CuAlS2 (R-3m) by v2-sregTM → harmonic mean of the directional hole effective masses 0.777 m0 [experimental value: CuAlS2 (I-42d): hole mass = 1.1 m_e (single crystal, heavy holes, topmost valence band V1, from exciton translation mass 1.0-1.3, exciton reflectivity analysis)]
HgSe (P3221), uniaxially strained by +2.4% along [1-100] by r2SCAN → average volume per atom 28.2 Å3/atom [experimental value: unstrained HgSe (F-43m): volume = 28.07 Å³/atom (diffraction)]
ZrPtSi (Pnma), uniaxially strained by +2% along [001] by r2SCAN → d_max from Pt to its first coordination shell 2.547 Å, mean strain normal to the load axis -0.556 %
tetragonal CaTiO3 (I4/mcm) by HSE06 → lattice constant a 5.362 Å, c-axis length 7.754 Å, ρ_calc 4.051 g/cc, mean NN distance 2.039 Å [experimental value: a = 5.498, c = 7.783 Å (tetragonal, high-temperature phase, between 1498 and 1634 K); CaTiO3 (Pnma): density = 3.98 g/cm³ (298 K)]
RuCu3Al3 (R3m) by r2SCAN → ρ_calc 6.614 g/cc, mean NN distance 2.562 Å, lattice constant a 2.762 Å, c-axis length 42.48 Å, average Ru-site bond length (12 nearest neighbors) 2.664 Å
Cr5Ir (P4/mmm), at 8 GPa by PBEsol → degree of spin polarisation around E_F 2.76 %
MnCo2Al (P4/mmm) by PBEsol+SOC → net spin moment 1.01 Bohr magnetons per atom [experimental value: MnCo2Al (Fm-3m): saturation moment per atom = 1.018 μB]
BaCaMnO4 (I4mm), same cell size and shape as BaSrMnO4 by mBJ → net spin moment 0.00 Bohr magnetons per atom
AuCu3-type PuAl3, ε_biax = +3% in the (001) plane by PBEsol → calculated bandgap 0.00 eV
MgIr2Ga2 (P4/mbm), at 6 GPa by HSE06 → D(E) averaged from about 0.2 eV below to about 0.2 eV above E_F 0.190 states/eV per atom
Ni2AuCuIn8 (P422) by r2SCAN → lattice constant a 6.645 Å, c-axis length 5.311 Å, ρ_calc 9.180 g/cc, mean NN distance 2.696 Å, d_min(Cu–first shell) 2.655 Å, d_max from Cu to its first coordination shell 2.920 Å
ScInAl2N4 (P3m1), -3% uniaxial strain along [0001] by PBEsol → static ε_r 11.0
PbCdSn2Se4 (P-1) by PBEsol → relative energy vs. P2/m ordering -6.875 meV atom⁻¹
Ti3ZrC4 (Cmmm) by PBEsol → calculated bandgap 0.00 eV
MgSn3O4 (I4mm), applied [110]–[001] shear of +3.6% by r2SCAN+D3(BJ) → CBM effective mass 0.47 m0
1T-NbS2 (P-3m1) by HSE06+D3(BJ) → average volume per atom 17.7 Å3/atom